Calculated properties

cubic Zn₃CuBa [Pm3̄m] | DFT-PBEsol | formation energy -0.06 eV/atom
Ir2PtCu [P4/mmm] | DFT-PBEsol | V/N 13.7 Å3/atom
tetragonal Al₅PdTb [P4/mmm] | PET-OMat-S (machine-learned potential) | shear modulus (VRH average) 56.32 GPa | VRH Young's modulus 138.9 GPa | elastic stiffness c11 174.4 GPa | elastic stiffness c12 24.40 GPa | elastic stiffness c13 54.02 GPa | elastic stiffness c33 167.5 GPa
trigonal Sb₂Se₃ [P3̄m1] | rev-vdW-DF2 | shear modulus (VRH average) 15.89 GPa | VRH Young's modulus 41.23 GPa | elastic stiffness c11 76.29 GPa | elastic stiffness c12 26.80 GPa | elastic stiffness c13 18.66 GPa | elastic stiffness c33 41.40 GPa
monoclinic InHgAgTe₃ [Cm], 57% unlike-species pairs, Cm ordering | hybrid DFT (HSE06) (remark: doubtful: it includes the strain energy of another functional's geometry) | ΔE relative to the Cm ordered structure (71% unlike pairs) 15.25 meV atom⁻¹
tetragonal InIr₄Ca₂Ge₃ [P4̄m2] | MACE-MPA-0 (machine-learned potential) | formation energy -0.55 eV/atom
trigonal NbSi₂O₆ [P3̄1m] | MACE-MPA-0 (machine-learned potential) | shear modulus (VRH average) 120.8 GPa | VRH Young's modulus 311.4 GPa | elastic stiffness c11 462.4 GPa | elastic stiffness c12 198.2 GPa | elastic stiffness c13 156.8 GPa | elastic stiffness c33 318.2 GPa
cubic BiInTi₆ [Pm3̄] | r2SCAN+rVV10 (remark: doubtful: it includes the strain energy of another functional's geometry) | formation energy -0.18 eV/atom
tetragonal Ga₂Ir₂La [I4/mmm] | rev-vdW-DF2 | electronic density of states near the Fermi level (within about 0.2 eV) 0.454 states/eV per atom
tetragonal ZnFeMn₂C [P4/mmm] | DFT-PBEsol | lowest ω_opt(Γ) (< 0 if imaginary) 164.8 cm⁻¹
monoclinic Cd₂Pb₂SSe₃ [Cm], at 4.5 GPa | hybrid DFT (HSE06) | maximum first-shell S–neighbour separation r_max 2.943 angstrom | change in cell volume -6.160 %
tetragonal Ni₂PtTiGe₂ [P4mm] | DFT-PBEsol (remark: without LO-TO splitting) | highest Γ-point phonon frequency 294 cm⁻¹
tetragonal Cr₄ScC₄ [I4/m], at 4 GPa | DFT-PBEsol | electronic density of states near the Fermi level (within about 0.2 eV) 0.749 states/eV per atom
tetragonal GaIr₂Ti [I4/mmm], uniaxially strained by -2% along [001] | hybrid DFT (HSE06) | V/N 14.1 Å3/atom
Mg2Co2Si [P4/mbm] | DFT (r2SCAN) | elastic stiffness c33 192.3 GPa | elastic stiffness c44 58.45 GPa | Voigt-Reuss-Hill Poisson ratio ν_VRH 0.270 | polycrystalline longitudinal elastic wave velocity vl 6.720 km/s | transverse wave speed cT in a polycrystalline solid 3.772 km/s | θD from elastic constants 518.6 K
rhombohedral Co₇Mo₃W₂Ti [R3m] | v2-sregTM | total magnetic moment per atom 0.24 μB per atom
Ag3BiSe4 [Pc] | TM | calculated Eg 0.00 eV
orthorhombic Ag₂SiSe₂S [Cmc2₁] | vdW-DF2 | calculated Eg 0.31 eV
orthorhombic Cr₂MoGe [Ama2], at 6 GPa | DFT-PBEsol | electronic density of states near the Fermi level (within about 0.2 eV) 0.689 states/eV per atom
tetragonal BiLi₃O₄ [I4̄2m] | DFT (r2SCAN) | formation energy -1.67 eV/atom
orthorhombic MoTa₂O₈ [Cmm2] | DFT-PBEsol | V/N 13.8 Å3/atom
triclinic C₁₂H₂₄N₂S₂ [P1̄] | r2SCAN+D3(BJ) | formation energy -0.19 eV/atom
Hf3ZrO8 [I-42m], +2% biaxial strain in the (001) plane | DFT-PBEsol | conduction-band effective mass 0.77 mₑ
rhombohedral Ti₂W₃Si₂C₇ [R3m], uniaxially strained by -1% along [0001] | DFT (r2SCAN) | electronic density of states near the Fermi level (within about 0.4 eV) 0.370 states/eV per atom | energy difference ΔE with respect to the unstrained lattice 0.957 meV atom⁻¹ | stress along the uniaxial loading direction (positive for tension) -2.696 GPa
trigonal SrSbAsO₆ [P3̄1m] | DFT (r2SCAN) (remark: doubtful) | reciprocal of the direction-averaged inverse hole effective mass 4.365 mₑ
orthorhombic Cd₂Mg₂Cs₄Sb₃As [Fmm2], at 2 GPa | DFT (LDA) | calculated minimum direct band gap 0.319 eV
tetragonal Al₅Ti₄Rh [P4/mmm] | DFT-PBEsol (remark: without LO-TO splitting) | highest Γ-point phonon frequency 360 cm⁻¹
CoAl6Ge2 [P-6] | DFT-PBEsol | V/N 16.2 Å3/atom
PtFe [R-3m] | EAM (force field) | bulk elastic modulus 205 GPa; vs experiment: PtFe (L1_0 tetragonal, P4/mmm): bulk modulus 231 GPa (300 K, high-pressure synchrotron powder XRD)
tetragonal SnCo₆Cr [P4/mmm] | MS1 | calculated Eg 0.00 eV
CB4Cl6O [R3m], at 1.5 GPa | BEEF-vdW | conduction-band effective mass 3.28 mₑ
tetragonal Cu₄Ni₅Ir [P4/mmm] | DFT (LDA) | electronic density of states near the Fermi level (within about 0.2 eV) 1.368 states/eV per atom